Ruddlesden–Popper NiK2F4, +3% shear deformation between [100] and [001] by PBE+U => computed band-gap energy 5.33 eV
B1 InN by MACE-MPA-0 (machine-learned potential) => K_0 171 GPa [lab value: bulk modulus 163 GPa (rock-salt, high-pressure phase, zero-pressure value, energy-dispersive XRD)]
tetragonal Mn2Sb, -1.6% (001) biaxial strain by LDA => total magnetic moment per atom 0.00 μB/atom [lab value: unstrained Mn2Sb (tetragonal, P4/nmm): saturation moment per atom 0.627 μB]
SnAg2BaS4 (I222, orthorhombic) by PBEsol (remark: doubtful: the gap is so narrow that the bands may be inverted) => electron band mass 0.30 m_e
CuCoSi2As2 (R3m, rhombohedral) by SevenNet-l3i5 (machine-learned potential) => volume 15.2 Å³/atom
Ru5Co (P-3m1) by WC => density of states N(E) averaged over approximately E_F ± 0.4 eV 0.952 states/eV per atom, DOS spin polarization near E_F -4.03 %, maximum atom-resolved spin moment 1.119 μ_B
ordered Nb0.5Ta1.5Pt (Pmc21, orthorhombic) by r2SCAN => density of states N(E) averaged over approximately E_F ± 0.4 eV 0.652 states/eV per atom
SiO2 (Ima2, orthorhombic), +1.6% (001) biaxial strain by non-SCC DFTB (tight binding) => volume 17.4 Å³/atom [lab value: unstrained SiO2 (P3121): volume 12.56 Å³/atom (diffraction)]
Fe2KS6 (Fd-3m, cubic) by MACE-MPA-0 (machine-learned potential) (remark: not the ground state) => polycrystalline P-wave velocity 4.359 km s⁻¹, speed of sound (shear waves, polycrystal) 1.626 km s⁻¹, elastic Debye temperature θ_D 202.0 K
W5Ge3 (P63/mcm, hexagonal), +1.5% (0001) biaxial strain by rev-vdW-DF2 => computed band-gap energy 0.00 eV
Zn2Pb3SeTe4 (C2/m, monoclinic), +1.6% uniaxial strain parallel to [100] by PBEsol => volume 30.1 Å³/atom
LaLiSb2O7 (I-4m2, tetragonal) by LDA => theoretical density 5.732 g/cm3, average distance from each atom to its closest neighbor 2.022 Å, length of lattice vector a 3.874 Å, length of lattice vector c 19.35 Å, average nearest-neighbor distance at the 5-coordinate Sb site 1.973 Å